Calculated properties

Sr3Ga3Ge2 in Cmcm | r²SCAN | volume: 26.3 Å³ per atom
Ti3VIn2 intermetallic in Cmmm | r²SCAN | volume: 18.2 Å³ per atom
HoBr2Cl in C2/m | r2SCAN+rVV10 | volume: 32.8 Å³ per atom
promethium magnesium aluminum sulfide Pm3MgAlS7 in P63 | r²SCAN | volume: 22.0 Å³ per atom
Ba4PuNb3O12 in Im-3m | r2SCAN+U | volume: 14.8 Å³ per atom
lanthanum manganese indium selenide LaMnInSe3 in P21/m | r2SCAN+rVV10 | volume: 27.5 Å³ per atom
mercury indium bromide HgInBr in P4/nmm | r2SCAN+rVV10 | volume: 30.5 Å³ per atom
PrCr2Si2C in P4/mmm | r²SCAN | volume: 14.7 Å³ per atom
HfTaCo4 in F-43m | r²SCAN | volume: 13.2 Å³ per atom
Sr2BiZrO6 in P21/c | r²SCAN | volume: 14.7 Å³ per atom
C19H15NOS2 in P21 | r2SCAN+rVV10 | volume: 10.2 Å³ per atom
Rh2Ir3 intermetallic in I4/mmm | r²SCAN | volume: 14.0 Å³ per atom
Mg2AgAu4Al intermetallic in R-3m | r²SCAN | volume: 17.0 Å³ per atom
Ti5WAl2 intermetallic in I4/mmm | r²SCAN | volume: 16.4 Å³ per atom
palladium platinum boride PdPt2B in Pnma | r²SCAN | volume: 13.2 Å³ per atom
spurrite (Ca5Si2O8(CO3)) | r²SCAN | volume: 12.8 Å³ per atom [experimental value: volume 12.85 Å³/atom (diffraction)]
strontium lanthanum aluminum oxide Sr2LaAl2O7 in I4/mmm | r²SCAN | volume: 12.0 Å³ per atom
calcium tin chloride CaSn5Cl12 in C2/m | r2SCAN+rVV10 | volume: 29.0 Å³ per atom
La2Pt4Si3Sb in P-4m2 | r²SCAN | volume: 19.4 Å³ per atom
K2RhCl2F4 in I4/mmm | r²SCAN | volume: 19.4 Å³ per atom
La4CSeS2 in P2/m | r2SCAN+rVV10 | volume: 25.1 Å³ per atom
Ta2V3W6 in C2/m | r²SCAN | volume: 15.6 Å³ per atom
lanthanum copper arsenide La6CuAs2 in P-62m | r2SCAN+rVV10 | volume: 28.0 Å³ per atom
HgIn2Se3S in P1 | r2SCAN+rVV10 | volume: 27.8 Å³ per atom
In4GaSn2 intermetallic in R-3m | r²SCAN | volume: 27.3 Å³ per atom
Fe8Si in I4/mmm | r²SCAN | volume: 11.7 Å³ per atom
CH4BaN6O4 in P-1 | r2SCAN+rVV10 | volume: 10.4 Å³ per atom
manganese chromium selenide Mn3CrSe6 in R3 | r²SCAN | volume: 20.9 Å³ per atom
Lu3AgO6 in P-1 | r²SCAN | volume: 12.8 Å³ per atom
La3Ag4Sn4 intermetallic in Immm | r²SCAN | volume: 25.4 Å³ per atom
FeCoPdPt in I-4m2 | r²SCAN | volume: 13.6 Å³ per atom
C16H38N4O4 in P-1 | r2SCAN+rVV10 | volume: 7.5 Å³ per atom